First-principles data

compound & space group & system & functional & remark & result & observed \\
\hline
TeAsCl & P3m1 & freestanding sheet, 3-layer stack & HISS & doubtful & work function 3.3 eV & - \\
TaNbCAs & P6̄m2 & silicon at the arsenic position (SiAs) (next to 6 Nb), 1 in every 8 substituted & PBEsol & - & substitution energy 0.4 eV & - \\
ScInAl₂N₄ & P3m1 & neutral aluminum-site vacancy (VAl) (site 1 of 4), supercell of 48 atoms & PBEsol & doubtful: the cell, or its vacuum, may be too small for this result & computed widest gap near the Fermi level 1.029 eV; computed gap between filled and empty levels 0.000 eV & - \\
SrTiO₃ & R3m & - & HSE06 & - & bulk modulus 147 GPa & SrTiO3 (Pm-3m): bulk modulus = 168.6 GPa (pulse-echo ultrasonics at ambient conditions) \\
C14 NbCo₂ & P6₃/mmc & nickel at the cobalt position (NiCo) (site 1 of 2), 1 in every 24 substituted & r2SCAN & - & density of states within about 0.4 eV of the Fermi level 1.117 states/eV per atom; spin polarisation near the Fermi level -18.76 %; net spin moment of the cell 44.87 μB; largest spin moment on one atom 1.833 μB & - \\
corundum-type V2O3 & R-3c & - & r2SCAN+D3(BJ) & - & density of states within about 0.4 eV of the Fermi level 0.482 states/eV per atom; spin polarisation near the Fermi level 99.17 %; largest spin moment on one atom 1.660 μB & ordered moment = 1.2 μB (for V) \\
Pt₃Cu₂ & R3̄m & neutral copper-site vacancy (VCu), supercell of 35 atoms, under copper-rich conditions & PET-MAD-S 1.6 (machine-learned potential) & - & formation energy 1.3 eV & - \\
Cu2STe & P4mm & sheet, 1 layer & rev-vdW-DF2 & - & formation energy 0.0 eV/atom & - \\